Computed values

GdBi2O4Cl in P4/mmm, -1% biaxial strain in the (001) plane by MACE-MPA-0 (machine-learned potential) → lowest Γ-point phonon frequency excluding acoustic modes (imaginary reported as negative) 56.16 cm⁻¹
CrFe5Cu2 in I4/mmm, No. 139 by rVV10 (remark: doubtful) → ΔH_f 0.13 eV per atom
Nb4GaC2As in P-6m2, at 3 GPa by TM → DOS near E_F (about ±0.2 eV) 0.350 states/eV per atom
FeNiCu2 in I-4m2, No. 119 by MACE-MPA-0 (machine-learned potential) → bulk modulus 169 GPa
TaV2C2 in P6_3/mmc, No. 194 by PET-OMat-S (machine-learned potential) → lowest Γ-point phonon frequency excluding acoustic modes (imaginary reported as negative) -68.91 cm⁻¹
Hf3Ni in I4/mmm, No. 139 by DFT (PBEsol) → ΔH_f 0.01 eV per atom
Hf7Mo in P4/mmm, No. 123, lattice fixed to that of Ta7Mo by r2SCAN meta-GGA → mean nearest-neighbour distance 2.814 Å, average distance from the Hf site to its first coordination shell 2.985 Å
C10H14N4NiO10 in P-1, No. 2 by HSEsol → maximum local spin moment 1.748 Bohr magnetons
MnGa4 in Im-3m by r2SCAN+rVV10 (remark: not the ground state) → DOS near E_F (about ±0.2 eV) 0.279 states/eV per atom, spin polarization near E_F 67.20 %, maximum local spin moment 1.128 Bohr magnetons [measured: ordered moment = 0.8 μB (cubic PtHg4 type, for Mn, 1.5 K, neutron powder diffraction)]
WPd2Au in R-3m, No. 166 by DFT-LDA → DOS near E_F (about ±0.2 eV) 0.809 states/eV per atom, average v_F 4.656 10⁵ m/s
NiCuAl2 in P4/mmm, No. 123 by BEEF-vdW → atomic volume 12.8 Å³ per atom
TaWMo2Se8 in Imm2, No. 44 by vdW-DF-cx → DOS near E_F (about ±0.4 eV) 0.276 states/eV per atom
post-perovskite MgGeO3 in Cmcm, +2% biaxial strain in the (100) plane by r2SCAN meta-GGA → cell length a 2.799 Å, length of lattice vector b 9.522 Å, lattice constant c 7.070 Å, mass per unit volume 5.108 g/cc, mean nearest-neighbour distance 1.943 Å, shortest bond length from Ge to its first coordination sphere 1.913 Å [measured: unstrained MgGeO3 (ilmenite, R-3): density = 4.97 g/cm³]
V2PdCu in P4/mmm, No. 123 by DFT (PBEsol) → lowest Γ-point phonon frequency excluding acoustic modes (imaginary reported as negative) 130.4 cm⁻¹
AuTlBr4 in C2/m, No. 12 by rev-vdW-DF2 → ΔH_f -0.62 eV per atom
TiAgCo2 in P4/mmm, No. 123 by DFT (PBEsol) → DOS near E_F (about ±0.2 eV) 0.690 states/eV per atom, average v_F 2.229 10⁵ m/s, spin polarization near E_F -82.65 %, Voigt–Reuss–Hill shear modulus 99.92 GPa, E_Hill 255.9 GPa, C11 296.7 GPa
Ti3Te in Pm-3n, No. 223, [001] axis strained uniaxially by -1% by r2SCAN+SOC → atomic volume 17.3 Å³ per atom
LaY2Co2B2O3 in I4/mmm, No. 139, -0.5% (001) biaxial strain by r2SCAN meta-GGA → atomic volume 12.5 Å³ per atom
WCu3 in Immm by HSE06 hybrid DFT → DOS near E_F (about ±0.4 eV) 0.429 states/eV per atom
YAlGeO5 in Pbam, No. 55, +3.38% shear deformation between [100] and [001] by DFT (PBEsol) → conduction-band effective mass 0.45 m_0
Ba2HfGeO6 in P4/mmm, No. 123 by r2SCAN meta-GGA → atomic volume 13.1 Å³ per atom
MgInSnSb in P4mm by r2SCAN+rVV10 → calculated bandgap energy 0.00 eV
CoAgAl6 in P-6m2 by EAM (force field) → atomic volume 17.8 Å³ per atom
Co4Al3Si in P4/mmm, No. 123, under 10 GPa pressure by DFT-LDA (remark: doubtful) → atomic volume 10.3 Å³ per atom